At the AM05 level, FePt in Pm-3m (on the lattice of FeNi) shows a net magnetic moment of 1.42 μB per atom. In experiments on unstrained FePt (P4/mmm), the net moment is 1.7 μB/atom.
At the DFT (PBEsol) level, Ba2RuNbO6 in P4/mmm (+3% uniaxial strain along [110]) shows a net magnetic moment of 0.10 μB per atom.